DFT results

At the PBEsol+DMFT level, W7Nb (space group P4/mmm) (uniaxial strain ε = +1.2% along [110]) shows a largest long-lived d-shell local moment in the paramagnetic state of 0.049 Bohr magnetons, a largest instantaneous d-shell magnetic moment of 1.693 Bohr magnetons and an effective mass enhancement of 1.010.
At the TM level, CdI2-type nickel(IV) oxide (+3.38% [11-20]/[1-100] shear strain) (remark: doubtful) shows a harmonic mean of the directional hole effective masses of 3.320 m₀.
At the AM05 level, sudburyite (palladium monoantimonide) shows a bulk modulus of 114 GPa.
At the PBEsol level, Zn3HgS3Te (space group R3m) ((0001) plane strained biaxially by -0.8%) shows an elastic strain energy of 1.127 meV/atom and a ⟨σ∥⟩ (tension positive) of -0.917 GPa.
According to HSE12s, SnAuCu4 (space group C2) has a calculated bandgap energy of 0.00 eV.
At the DD-r²SCANH level, pyrochlore bismuth tin oxide (space group Fd-3m) ((110) plane strained biaxially by -2%) shows a calculated smallest direct gap of 4.612 eV.
According to LDA, Zn3Mg4O7 (space group R-3m) ((0001) plane strained biaxially by -2%) has a harmonic mean of the directional hole effective masses of 1.135 m₀.
According to LDA, inverse Heusler Fe2CoSi (space group F-43m) (+3% biaxial strain in the (001) plane) has a magnetic moment of 1.19 μ_B/atom. As measured, unstrained Fe2CoSi (F-43m) has a saturation moment per atom of 1.22 μB (polycrystal, 5 K, SQUID magnetometry at 5 T).
According to PBEsol, Fe6GaTl (space group P4/mmm) (+1.5% biaxial strain in the (001) plane, other dimensions held) has a magnetic moment of 1.76 μ_B/atom.
According to HSE06, MoRu4Al3 (space group P4/mmm) (remark: without LO-TO splitting) has a top zone-centre optical mode of 389 1/cm.
At the r2SCAN level, Pd5MnP (space group P4/mmm) shows a DOS near EF (about ±0.2 eV) of 0.254 states/eV per atom, a spin polarization near EF of 39.30 % and a largest atomic spin magnetic moment of 4.186 Bohr magnetons.
At the r2SCAN level, γ-selenious anhydride ((001) plane strained biaxially by -1%) shows a calculated bandgap energy of 4.09 eV.
At the MACE-MPA-0 (machine-learned potential) level, PbCr2MnSe6 (space group R3) shows a bulk modulus of 53 GPa.
At the PBEsol+SOC level, NbCo5 (space group Cmmm) (spins alternating (100) planes) shows a magnetic moment of 0.00 μ_B/atom.
According to HSE12s, Rh5Hf (space group Cmmm) ((001) plane strained biaxially by -0.5%) has a DOS near EF (about ±0.2 eV) of 0.677 states/eV per atom, an elastic strain energy of 0.921 meV/atom and a ⟨σ∥⟩ (tension positive) of -2.108 GPa.
At the HSE06+D3 level, C3H4I2O2 (space group P2_1/c) shows a calculated smallest direct gap of 3.979 eV.
At the GLLB-SC level, Th3P4-type trihafnium tetranitride (uniaxial strain ε = +2.4% along [111]) shows an electron band mass of 0.46 m₀.
According to SevenNet-l3i5 (machine-learned potential), SnY3Mg2 (space group P-3m1) (at the lattice parameters of Mg2Y3Al) has an arithmetic mean of the Voigt and Reuss shear moduli of 19.12 GPa, a VRH-averaged elastic modulus E of 51.42 GPa, an elastic stiffness constant C11 of 91.51 GPa, an elastic stiffness constant C12 of 43.14 GPa, an elastic stiffness constant C13 of 32.73 GPa and an elastic stiffness constant C33 of 96.24 GPa.
According to MACE-MPA-0 (machine-learned potential), AuPd (space group Imma) has an average volume per atom of 16.7 Å³ per atom.
According to EAM (force field), CuAu7 (space group I4/mmm) has an average volume per atom of 16.4 Å³ per atom.
According to PBEsol, Ba4PBiS (space group I4mm) has a ΔEf of -1.12 eV per atom.
At the GW (G0W0@PBEsol) level, MgCaRb2Sb2 (space group P-4m2) (uniaxial strain ε = -1% along [001]) shows a calculated bandgap energy of 1.85 eV.
At the rVV10 level, GeWS2Se2 (space group C2/m) shows a DOS near EF (about ±0.2 eV) of 0.423 states/eV per atom.
According to r2SCAN, ordered Si0.5Sn0.5 (space group P6_3mc) has a calculated bandgap energy of 0.44 eV.
According to HSE06, La2MgSiO6 (space group R-3) has a calculated bandgap energy of 5.60 eV.
According to LDA (VWN), InPd7 (space group I4/mmm) (at a pressure of 7.5 GPa) has a DOS near EF (about ±0.2 eV) of 1.252 states/eV per atom.
According to optPBE-vdW, CaCuCl4 (space group I4/mcm) has a ΔEf of -1.64 eV per atom.
According to PBEsol, chromium disilicide (CrSi2) (space group Fddd) has a ΔEf of -0.43 eV per atom. As measured, CrSi2 (P6222) has a formation enthalpy of -77.3 kJ/mol, or -0.267 eV/atom (298 K).
At the vdW-DF level, 6H-zinc monosulfide ((10-10) plane strained biaxially by +1%) shows an average volume per atom of 21.9 Å³ per atom. Measurements on unstrained ZnS (16-layer polytype, P63mc) find a volume of 19.78 Å³/atom (diffraction).
At the PBEsol level, Ga3Al5P4As4 (space group P1) (uniaxial strain ε = -4.5% along [100]) shows a DOS near EF (about ±0.4 eV) of 0.240 states/eV per atom, an elastic strain energy of 3.249 meV/atom and a uniaxial normal stress (compression negative) of -0.416 GPa.
At the PET-OMat-S (machine-learned potential) level, ZnGaSc2 (space group Fm-3m) shows a lowest ω_opt(Γ) (< 0 if imaginary) of 149.8 1/cm.
At the r²SCAN+SOC level, RhHfP (space group Pnma) (+3% equibiaxial strain in (001), other strain components zero) (remark: doubtful) shows a DOS near EF (about ±0.4 eV) of 0.211 states/eV per atom.